Benchmark for P3N5 (Imm2)

Density: calculated: HSE06 3.11 g/cm³; PBE 3.28 g/cm³ | measured: 3.65 g/cm³ (γ)
Volume: calculated: PBE 10.3 Å³/atom; HSE06 10.89 Å³/atom | measured: 9.25 Å³/atom (diffraction)
Bulk modulus: calculated: PBE 150 GPa | measured: 130.3 GPa (powder, high-pressure XRD); 116 GPa (powder, synchrotron XRD in a diamond anvil cell to 32.6 GPa)